rMS-RPBEl run on Ca₂MnO₃ (Immm, no. 71) (remark: doubtful: it includes the strain energy of another functional's geometry) finished: formation energy = -2.35 eV per atom
DFT (PBEsol) run on CNTiV (P4/nmm, no. 129) finished: formation energy = -1.21 eV per atom
HSE06 hybrid DFT run on SrZnSi (P63/mmc) finished: formation energy = -0.45 eV per atom
PET-OMat-S (machine-learned potential) run on AlCuNi₂ (I4̄m2, no. 119) finished: formation energy = -0.33 eV per atom [experiment: AlCuNi2 (alloy, Pm-3m): formation enthalpy = -155.6 kJ/mol (high-temperature direct reaction calorimetry)]
HSE06 hybrid DFT run on CMoNTa (Imm2, no. 44) (remark: doubtful: it includes the strain energy of another functional's geometry) finished: formation energy = -0.69 eV per atom
r2SCAN meta-GGA run on CNTi₂V₂ (Pm, no. 6) finished: formation energy = -0.97 eV per atom
r2SCAN meta-GGA run on fluorite-type SiO2 (Fm-3m) finished: formation energy = -1.71 eV per atom [experiment: SiO2 (α-tridymite): formation enthalpy = -909.06 kJ/mol (298 K)]
DFT-LDA run on AlPt₂SnSr (I4̄m2, no. 119) finished: formation energy = -0.82 eV per atom